Simulation summary

compound, space group, case, method, average volume per atom [A^3/atom], measured
hexagonal Al3PtZr3Si2, P-62m, -, DFT (LDA), 16.5, -
monoclinic Zn2Cd4SeS3Te2, C2, -, DFT-HSE06, 27.1, -
Nb4Ta3Mo2, P-3m1, -, DFT-r2SCAN, 17.4, -
Zn3InO4, I-42m, -, DFT-PBEsol, 13.0, -
tetragonal Cu2LuLaO2Se2, P4mm, uniaxial strain ∥ [100]: -2.4%, DFT-PBEsol, 16.2, -
rhombohedral magnesium cyanamide, R-3m, uniaxial strain ∥ [0001]: +0.5%, DFT (LDA), 10.4, -
rhombohedral ErCsS2, R-3m, +2.4% isotropic strain within the (0001) plane, PET-OMat-S (machine-learned potential), 29.9, -
cubic NbZr, Fd-3m, -, DFT-r2SCAN, 20.1, -
trigonal Ti2VSiC4, P3m1, uniaxial strain ∥ [11-20]: -1.5%, DFT-r2SCAN, 11.9, -
tetragonal GaHfSc2C, P4/mmm, -, DFT (LDA), 16.7, -
rhombohedral Al3In2P4Sb, R3m, -, DFT (LDA), 23.6, -
monoclinic Ga2Lu2P2SbAs, P2, -, DFT-HSE06, 23.4, -
rhombohedral CoFe5Te6, R-3, -, PET-OMat-S (machine-learned potential), 18.9, -
C11b AlCr2, -, uniaxial strain ∥ [100]: +1%, DFT-PBEsol, 12.3, -
tetragonal Ga2SbP, I-42d, -, SevenNet-l3i5 (machine-learned potential), 24.9, -
trigonal InLiCs2Cl6, P-3m1, -, TM, 27.5, InLiCs2Cl6 (R-3m): volume = 28.02 Å³/atom (diffraction)
monoclinic Sn4S6TeSe, Pm, -, rVV10, 25.6, -
Hf2Ti2CN3, P4mm, -, DFT-r2SCAN, 10.9, -
rhombohedral AlRh3Ca2, R-3m, -, DFT-r2SCAN, 17.7, -
monoclinic Al2Ga2AsSb3, Cm, -, DFT-HSE06, 27.5, -
tetragonal In2SbBi, I-42d, -, PET-OMAD-S (machine-learned potential), 36.2, -
monoclinic Ca3SrGe4, Cm, uniaxial strain ∥ [100]: +2%, DFT-HSE06, 26.2, -
NiAlSb, F-43m, -, PET-OMat-S (machine-learned potential), 17.7, -
NiAs-type aluminum arsenide, -, -, DFT-HSE06, 18.0, AlAs (F-43m): volume = 22.67 Å³/atom (diffraction)